PBEsol run on calcite (CaCO3) (remark: without LO-TO splitting) finished: highest Γ-point phonon frequency = 1431 cm⁻¹ [experimental value: CaCO3 (calcite, R-3c): highest zone-centre phonon = 1440 cm⁻¹ (powder, film, micro-Raman)]
PBEsol run on L21 YPd2Sn (remark: without LO-TO splitting) finished: highest Γ-point phonon frequency = 175 cm⁻¹
RPBE run on CdZnS2 (#115), under biaxial strain of +2.4% in the (001) plane (remark: without LO-TO splitting) finished: highest Γ-point phonon frequency = 270 cm⁻¹
PBEsol run on Pd2CuIn (#187) (remark: without LO-TO splitting) finished: highest Γ-point phonon frequency = 238 cm⁻¹